Crystal	Space group	Case	observed	Method	Remark	Result
cubic AsCsRb2	Fm-3m	-	-	PBEsol	doubtful	static εr 24.7
tetragonal P2Zn	-	uniaxial strain ε = -2.25% along [001]	unstrained P2Zn (P21/c): static permittivity = 9.3 (along c)	PBEsol	doubtful	static εr 11.1
tetragonal Co2NbRu	P4/mmm	-	-	r2SCAN	-	elastic constant C13 190.5 GPa; elastic constant C33 391.2 GPa; elastic constant C44 179.2 GPa; Poisson's ratio (Voigt–Reuss–Hill average) 0.283; aggregate compressional wave velocity VP 6.609 km/s; aggregate shear-wave velocity VS 3.636 km/s
monoclinic Mg5SSe2Te3Zn	Pm	-	-	HSE06	-	calculated Eg 2.53 eV
rhombohedral Ga2NP	R3m	+1.5% isotropic strain within the (0001) plane	-	SevenNet-0 (machine-learned potential)	-	mean atomic volume 16.8 Å³/atom
ZnHfN2	P3m1	at 15 GPa	-	r2SCAN	-	relative change in volume ΔV/V0 -6.191 %
tetragonal La2MgNZn	P4/mmm	under 3 GPa	-	r2SCAN	-	calculated Eg 0.00 eV
triclinic Cd4Hg2S4SeTe	P1	-	-	rev-vdW-DF2	doubtful: it includes the strain energy of another functional's geometry	alloy formation enthalpy from the Cm parent compounds Cd2HgS2Te and Cd2HgS2Se 1.947 meV/atom
tetragonal AlAs2Ga2P	I-4m2	uniaxial strain ε = +3% along [100]	-	PBEsol	doubtful	static εr 13.6
CaAl2Si2O8	P-3	-	CaAl2Si2O8 (anorthite, P-1): refractive index = 1.59 (at 589 nm, average index), size of the birefringence = 0.013 (at 589 nm, approximate value)	PBEsol	-	long-wavelength index of refraction (isotropic average) 1.637; optical birefringence (extraordinary minus ordinary) 0.008
orthorhombic Ga3InP3Sb	Amm2	-	-	PBEsol	-	aggregate shear-wave velocity VS 2.890 km/s; θD from the mean sound velocity 334.6 K
tetragonal GaScSr	P4/nmm	-	-	PBEsol	-	calculated Eg 0.00 eV